{"formula": "TiZrSr2O6", "sg": "No. 123", "xc": "PBEsol", "calculated smallest direct gap [eV]": 2.083}
{"formula": "VCl", "sg": "No. 225", "xc": "LDA (VWN)", "remark": "not the ground state", "net magnetic moment [μB per atom]": 1.83}
{"formula": "SnPbF4", "sg": "No. 20", "case": "+2% (010) biaxial strain, out-of-plane dimension fixed", "xc": "PBEsol", "energy relative to the unstrained cell [meV/atom]": 3.363, "mean in-plane stress, positive in tension [GPa]": 1.583}
{"formula": "NiPdGeSi", "sg": "No. 6", "case": "biaxial ε_∥ = +3%, (001) plane", "xc": "PBEsol", "longest distance from Ni to its first shell of neighbours [Å]": 2.962, "strain normal to the (001) plane [%]": -3.225}
{"formula": "Hf2Zr3TiN6", "sg": "P3m1", "xc": "PBE", "remark": "doubtful: it includes the strain energy of another functional's geometry", "formation energy [eV per atom]": -1.84}
{"formula": "HfSe2", "case": "two-dimensional (2D) nanosheet, biaxial in-plane strain ε = +0.5%", "xc": "PBEsol", "electron affinity [eV]": 5.56}
{"formula": "fcc Ti", "xc": "PET-OMAD-S (machine-learned potential)", "energy relative to the hcp structure [meV/atom]": 55.71}
{"formula": "AlGa2N3", "sg": "No. 8", "case": "biaxial ε_∥ = +1.5%, (001) plane", "xc": "HSE06@PBE", "calculated smallest direct gap [eV]": 3.688, "observed": "AlGa2N3 (alloy, P63mc): band gap 4.09 eV (film, photoluminescence peak)"}
{"formula": "AlNi2VO6", "sg": "No. 146", "xc": "PBE", "remark": "doubtful", "mean electron effective mass [electron masses]": 1.63}
{"formula": "Sn2Hf2S5Se3", "sg": "No. 6", "xc": "LDA", "remark": "doubtful: it includes the strain energy of another functional's geometry", "formation energy [eV per atom]": -0.94}
{"formula": "Al2PAs", "sg": "No. 160", "case": "biaxial ε_∥ = +1%, (0001) plane", "xc": "PET-MAD-S 1.6 (machine-learned potential)", "volume [Å³ per atom]": 22.0}
{"formula": "Ta2SiGe", "sg": "No. 25", "case": "uniaxial strain ε = +1% along [010]", "xc": "r²SCAN", "volume [Å³ per atom]": 16.3}
{"formula": "SnSi7C8", "sg": "No. 156", "xc": "PBE", "formation energy [eV per atom]": -0.06}
{"formula": "K4ZnP2", "sg": "R-3m", "case": "+1% biaxial strain in the (0001) plane", "xc": "PBE", "volume [Å³ per atom]": 35.2, "observed": "unstrained K4ZnP2 (R-3m): volume 34.53 Å³/atom (diffraction)"}
{"formula": "CdSiN2", "sg": "No. 160", "xc": "PBE0", "calculated smallest direct gap [eV]": 1.122}
{"formula": "RhRu2YSi2", "sg": "No. 65", "xc": "PBEsol", "formation energy [eV per atom]": -0.80}